DFT results

CePtSi (P63/mmc); vdW-DF2; calculated bandgap energy: 0.0 eV; vs measured: CePtSi (I41md): band gap 0 eV (a metal, no gap)
Cd2PbSiBi4 (I-42m); DFT (PBEsol); electronic density of states near the Fermi level (within about 0.2 eV): 0.341 states/eV per atom
Cr2AuN (Pmmn); OFR2 (remark: not the ground state; doubtful: it includes the strain energy of another functional's geometry); enthalpy of formation: -0.2 eV per atom
C4H10N2O4 (P212121); HSE06+D3(BJ); V/N: 8 A^3/atom; vs measured: volume 8.11 Å³/atom (diffraction)
Ga2O3 (P63/mmc); BEEF-vdW; elastic stiffness constant C33: 295.1 GPa; elastic stiffness constant C44: 89.25 GPa; νH: 0.346; vL (polycrystal): 6.681 km s⁻¹; shear sound speed (polycrystalline): 3.245 km s⁻¹; θD from elastic constants: 492.1 K; vs measured: Ga2O3 (C2/m): Debye temperature 562 K (single crystal, from elastic constants measured by resonant ultrasound spectroscopy); Ga2O3 (β, C2/m): Poisson's ratio 0.295 (298 K, Voigt average of measured single-crystal stiffnesses)
HfZrSe2Te2 (P-3m1); N12; calculated bandgap energy: 0.0 eV
CdZnTe2 (P-4m2), +3% [110] uniaxial strain, lateral dimensions fixed; Stillinger-Weber (force field); energy relative to the unstrained structure: 6.030 meV atom⁻¹; applied uniaxial stress (σ > 0 for tension): 2.055 GPa
Hg3Zn2Se5 (R3m); PET-MAD-S 1.6 (machine-learned potential); Voigt–Reuss–Hill shear modulus: 17.95 GPa; Young's modulus (Voigt–Reuss–Hill average): 48.16 GPa; elastic stiffness constant C11: 75.05 GPa; elastic stiffness constant C12: 36.41 GPa; elastic stiffness constant C13: 34.73 GPa; elastic stiffness constant C33: 97.57 GPa
Sb2AlP2As (I4/mmm); optB88-vdW (remark: doubtful); electronic density of states near the Fermi level (within about 0.2 eV): 0.192 states/eV per atom
CuAlTiSe4 (I-4); SevenNet-l3i5+D3(BJ) (machine-learned potential) (remark: without LO-TO splitting); maximum zone-center phonon frequency (no LO-TO splitting): 356 cm⁻¹
CuZrP2 (P4/nmm); DFT (PBEsol); bulk modulus K: 150 GPa
Ni5Si (Cmmm), no spin; r2SCAN meta-GGA; a: 3.507 Å; cell length b: 10.21 Å; c-axis length: 3.487 Å; volumetric mass density: 8.553 g cm⁻³; mean NN distance: 2.420 Å
BaIrRhO6 (P-31c); DFT (PBEsol); enthalpy of formation: -1.4 eV per atom
TaZrInAl (P4mm); PET-OMAD-S (machine-learned potential); V/N: 19 A^3/atom
MnFe2Pt2Pd5 (P4mm), biaxially strained by -0.8% in the (001) plane; DFT (PBEsol); a: 2.714 Å; c-axis length: 18.93 Å; volumetric mass density: 12.97 g cm⁻³; mean NN distance: 2.639 Å; shortest Fe nearest-neighbour distance: 2.603 Å; maximum first-shell bond length around iron: 2.714 Å
Sc4Li3Zn (P4/mmm); MACE-MPA-0 (machine-learned potential); Voigt–Reuss–Hill shear modulus: 22.03 GPa; Young's modulus (Voigt–Reuss–Hill average): 55.61 GPa; elastic stiffness constant C11: 57.70 GPa; elastic stiffness constant C12: 32.20 GPa; elastic stiffness constant C13: 29.74 GPa; elastic stiffness constant C33: 53.10 GPa
NbCu (P4/mmm); DFT-LDA; enthalpy of formation: 0.1 eV per atom
NbRh (Pmma); DFT (PBEsol); V/N: 15 A^3/atom; vs measured: volume 15.25 Å³/atom (diffraction)
In2Al5P3As4 (R3m), at p = 1 GPa; HSE06 hybrid DFT; calculated bandgap energy: 1.5 eV
ScCr2Ge2 (I4/mmm), -1.5% biaxial (001) strain at constant perpendicular cell length; SOGGA; magnetization M: 0.0 Bohr magnetons per atom
CaAu2GeS2Se2 (C2), +2.4% biaxial (100) strain at constant perpendicular cell length; rev-vdW-DF2; hole effective mass mh* harmonically averaged over directions: 0.676 m_0; energy relative to the unstrained structure: 5.421 meV atom⁻¹; average in-plane normal stress (+ tensile, − compressive): 1.514 GPa
HfVSeTe3 (Pm), cell parameters taken from HfNbSeTe3; r²SCAN+rVV10; magnetization M: 0.2 Bohr magnetons per atom
PbSnTe2 (Pmm2); PET-OMat-S (machine-learned potential); enthalpy of formation: -0.4 eV per atom
Mg3NbAu4 (P4/mmm), biaxially strained by -1% in the (001) plane; HSE06 hybrid DFT; calculated bandgap energy: 0.0 eV
LiNaTa2O6 (Amm2); r²SCAN+rVV10; enthalpy of formation: -2.9 eV per atom
half-Heusler YNiSb; MS2; V/N: 21 A^3/atom; vs measured: volume 20.96 Å³/atom (diffraction)
YSi2 (Fm-3m); HSE06 hybrid DFT; V/N: 24 A^3/atom; vs measured: YSi2 (P6/mmm): volume 17.71 Å³/atom (diffraction)
Ti9Al3CN2 (P-3m1); DFT (PBEsol); V/N: 14 A^3/atom
HfCu2Zn (P4/mmm); BEEF-vdW (remark: without LO-TO splitting); maximum zone-center phonon frequency (no LO-TO splitting): 182 cm⁻¹
Ti3Nb3Pb2 (R32), cell parameters taken from Ti3Nb3Pt2; DFT (PBEsol); electronic density of states near the Fermi level (within about 0.2 eV): 1.396 states/eV per atom
LuTaO4 (Cmc21); DFT (PBEsol); enthalpy of formation: -3.2 eV per atom
CrPd5As (P4/mmm); DFT (PBEsol) (remark: not the ground state); volumetric mass density: 10.35 g cm⁻³; mean NN distance: 2.553 Å; a: 3.923 Å; c-axis length: 6.869 Å; mean first-shell distance at the Pd site: 2.716 Å